Simulation summary

compound	symmetry	system	functional	remark	result	experiment
Mg2SiGeO6	C2/m	1 + 1 superlattice	HSE06 hybrid DFT	-	computed band gap 5.64 eV	-
Ti5Cr	P-62m	-	TM	doubtful: it includes the strain energy of another functional's geometry	formation energy 0.16 eV/atom	-
TaMn$_{2}$B	Cmcm	-	HSE06 hybrid DFT	-	density of states within about 0.4 eV of the Fermi level 0.369 states/eV per atom	-
cubic Laves phase TaCr$_{2}$	-	-	MS-PBEl	-	volume 13.5 Å³/atom	TaCr2 (P63/mmc): volume 14.11 Å³/atom (diffraction)
MnCoRu$_{4}$Sb$_{2}$	P4/mmm	m/n superlattice, m = 1, n = 1	v2-sregTM	-	net magnetic moment 0.75 μB/atom	-
TaTiSi	P4/nbm	m/n superlattice, m = 2, n = 2	DFT (PBEsol)	-	density of states within about 0.4 eV of the Fermi level 0.588 states/eV per atom	-
Li$_{3}$AgH$_{4}$Se$_{4}$	P2	-	HSE06 hybrid DFT	-	hole mass (harmonic mean over directions) 0.720 m_e	-
AgCuCdSnSe4	I-4	-	DFT-LDA	-	formation energy -0.29 eV/atom	-